First-principles data

bismuth oxyselenide (space group I4/mmm), pressure: 2.5 GPa / GGA-PBEsol (remark: without LO-TO splitting) / highest-frequency Γ mode without LO–TO splitting: 447 cm⁻¹
Ni2TiSi2 (space group I4/mmm) / HSE (remark: without LO-TO splitting) / highest-frequency Γ mode without LO–TO splitting: 559 cm⁻¹
Na2MgSiS4 (space group I-42m) / LDA+SOC (remark: without LO-TO splitting) / highest-frequency Γ mode without LO–TO splitting: 514 cm⁻¹
V2Se3Te (space group P-6m2), on the lattice of Mo2Se3Te / rVV10 (remark: without LO-TO splitting) / highest-frequency Γ mode without LO–TO splitting: 317 cm⁻¹
In2AsAlSb4 (space group Pm) / LDA (remark: without LO-TO splitting) / highest-frequency Γ mode without LO–TO splitting: 320 cm⁻¹
PtZnF6 (space group R-3), on the lattice of PtHgF6 / r²SCAN (remark: without LO-TO splitting) / highest-frequency Γ mode without LO–TO splitting: 595 cm⁻¹
Si3C (space group C2/m) / PET-MAD-S 1.6 (machine-learned potential) (remark: without LO-TO splitting) / highest-frequency Γ mode without LO–TO splitting: 699 cm⁻¹
ZnHg3S4 (space group Amm2) / Stillinger-Weber (force field) (remark: without LO-TO splitting) / highest-frequency Γ mode without LO–TO splitting: 416 cm⁻¹
PbSiO4 (space group P2221) / GGA-PBEsol (remark: without LO-TO splitting) / highest-frequency Γ mode without LO–TO splitting: 1021 cm⁻¹
NbYS4 (space group I4_1/a) / GGA-PBEsol (remark: without LO-TO splitting) / highest-frequency Γ mode without LO–TO splitting: 412 cm⁻¹
ordered In0.8Ga0.2As0.6Sb0.4 (space group R3m), (11-20)-plane biaxial strain: +1.5%, cell clamped out of plane / r²SCAN (remark: without LO-TO splitting) / highest-frequency Γ mode without LO–TO splitting: 214 cm⁻¹
CuFr5O2Po (space group P4/mmm) / GGA-PBEsol (remark: without LO-TO splitting) / highest-frequency Γ mode without LO–TO splitting: 599 cm⁻¹
Ca3Zn2Ga (space group P4/mmm) / r²SCAN (remark: without LO-TO splitting) / highest-frequency Γ mode without LO–TO splitting: 180 cm⁻¹
corundum-type indium sulfide, -3% (11-20) biaxial strain / PBEsol+D3 (remark: without LO-TO splitting) / highest-frequency Γ mode without LO–TO splitting: 370 cm⁻¹; vs experiment: unstrained In2S3 (beta, I41/amd): highest zone-centre phonon 368 cm⁻¹ (300 K, Raman)
RhRbTe2 (space group R-3m) / PET-MAD-S 1.6 (machine-learned potential) (remark: without LO-TO splitting) / highest-frequency Γ mode without LO–TO splitting: 198 cm⁻¹
TeO3 (space group R-3c) / PET-OMAD-S (machine-learned potential) (remark: without LO-TO splitting) / highest-frequency Γ mode without LO–TO splitting: 730 cm⁻¹
YZn2Ge (space group P4/mmm), +2.4% biaxial strain in the (001) plane / PET-OMAD-S (machine-learned potential) (remark: without LO-TO splitting) / highest-frequency Γ mode without LO–TO splitting: 210 cm⁻¹
CdAg2SiSe4 (space group I-42m) / r²SCAN (remark: without LO-TO splitting) / highest-frequency Γ mode without LO–TO splitting: 407 cm⁻¹
InCu4Sc (space group F-43m), uniaxially strained by +2.4% along [001] / HSE03 (remark: without LO-TO splitting) / highest-frequency Γ mode without LO–TO splitting: 285 cm⁻¹
Sn4Cr (space group Im-3m) / MACE-MPA-0 (machine-learned potential) (remark: without LO-TO splitting) / highest-frequency Γ mode without LO–TO splitting: 220 cm⁻¹
IrPt2Fe (space group Pmmm) / GGA-PBEsol (remark: not the ground state; without LO-TO splitting) / highest-frequency Γ mode without LO–TO splitting: 217 cm⁻¹
AlBNSb (space group Pmm2) / GGA-PBEsol (remark: without LO-TO splitting) / highest-frequency Γ mode without LO–TO splitting: 879 cm⁻¹
Ta2YLuO8 (space group P2), in the LaYTa2O8 lattice / GGA-PBEsol (remark: without LO-TO splitting) / highest-frequency Γ mode without LO–TO splitting: 768 cm⁻¹
KGaSnSeS3 (space group P1), on the lattice of KGaGeSeS3 / SevenNet-l3i5 (machine-learned potential) (remark: without LO-TO splitting) / highest-frequency Γ mode without LO–TO splitting: 343 cm⁻¹